First-principles data

AgCd in Pm-3m, +2.4% uniaxial strain along [111], other dimensions held
functional: PBEsol
computed bandgap: 0.00 eV
experimental value: unstrained AgCd (Pm-3m): band gap 0 eV (metallic, no gap)

SbBN2 in P-4m2
functional: HSE06
computed bandgap: 0.00 eV

rock salt SrO in Fm-3m
functional: HSE06
computed bandgap: 4.91 eV
experimental value: band gap 5.8 eV

ordered In0.5Al0.5P0.5As0.5 in P3m1
functional: GW (G₀W₀@PBEsol)
computed bandgap: 1.90 eV

ordered Rb0.5Li0.5I in P4/mmm
functional: PBEsol
computed bandgap: 3.17 eV

SrZn2Sb2 in P-3m1
functional: PBE+D3(BJ)
computed bandgap: 0.00 eV
experimental value: band gap 0.27 eV (polycrystal, thermal gap from the Seebeck maximum)

NiAgRh2 in I4/mmm, on the lattice of NiAgCu2
functional: PBEsol
computed bandgap: 0.00 eV

BaAgSb in P63/mmc
functional: optB88-vdW
computed bandgap: 0.00 eV

rock-salt SrS in Fm-3m
functional: GW (G₀W₀@PBE)
computed bandgap: 3.95 eV
experimental value: band gap 4.1 eV

K2PtBr4 in P4/mmm, -2% biaxial strain in the (001) plane
functional: LDA
computed bandgap: 1.24 eV

Ba2LaTaO6 in R-3
functional: HSE06@PBE
computed bandgap: 5.43 eV

AgAlS2 in P3m1, +1.5% uniaxial strain along [0001]
functional: HSE06@PBE
computed bandgap: 2.76 eV
experimental value: unstrained AgAlS2 (chalcopyrite, I-42d): band gap 3.13 eV

cubic Mg2Si, -1.6% biaxial strain in the (001) plane
functional: PBEsol
computed bandgap: 0.00 eV
experimental value: unstrained Mg2Si (Fm-3m): band gap 0.71 eV (polycrystal)

AgScO2 in P63/mmc
functional: GW (G₀W₀@PBE)
computed bandgap: 3.59 eV
experimental value: AgScO2 (R-3m): optical gap 3.8 eV (powder, diffuse reflectance)

ordered AlP0.5As0.5 in P3m1, +2.4% biaxial strain in the (0001) plane
functional: HSE06
computed bandgap: 2.31 eV

BN in Fmm2
functional: HSE06
computed bandgap: 4.67 eV
experimental value: BN (hexagonal, P63/mmc): band gap 6.4 eV (approximate)

matlockite-type BaFCl
functional: GLLB-SC
computed bandgap: 9.39 eV

LiMgN in F-43m
functional: HSE06
computed bandgap: 3.54 eV
experimental value: LiMgN (alloy, Fm-3m): band gap 3.2 eV (photoacoustic spectroscopy)

NaInO2 in R-3m, +1.2% biaxial strain in the (0001) plane
functional: LDA
computed bandgap: 2.04 eV
experimental value: unstrained NaInO2 (R-3m): band gap 3.9 eV (powder)

B33 ZrNi in Cmcm
functional: r2SCAN
computed bandgap: 0.00 eV
experimental value: band gap 0 eV (CrB type, a metal, no gap)

B2AsBi in P-4m2
functional: HSE06
computed bandgap: 0.89 eV

B2AsSb in P-4m2, -0.75% biaxial strain in the (001) plane
functional: r2SCAN
computed bandgap: 0.89 eV

berndtite (SnS2) in P-3m1
functional: GW (G₀W₀@PBE)
computed bandgap: 1.98 eV
experimental value: band gap 2.1 eV (n-type)

beta-cristobalite SiO2 in I-42d
functional: HSE06@PBE
computed bandgap: 7.63 eV
experimental value: SiO2 (hexagonal, P3121): band gap 8.9 eV (direct)

β-NaN3
functional: WC
computed bandgap: 4.02 eV

PbAs2O6 in P-31m
functional: r2SCAN
computed bandgap: 2.95 eV

ordered Ga0.5Al0.5N in P3m1, +1% biaxial strain in the (11-20) plane
functional: r2SCAN
computed bandgap: 3.19 eV

TiSb2 in I4/mcm
functional: r2SCAN
computed bandgap: 0.00 eV

Al3P2As in I-4m2, on the lattice of Ga3P2As
functional: HSE06@PBE
computed bandgap: 2.14 eV

cubic BP, -2% uniaxial strain along [111]
functional: revPBE
computed bandgap: 1.13 eV
experimental value: unstrained BP (F-43m): band gap 2.0 eV (300 K)

Mg3NF3 in Pm-3m, +2.4% biaxial strain in the (111) plane
functional: PBE
computed bandgap: 3.11 eV

AlBNP in R3m
functional: LDA
computed bandgap: 0.68 eV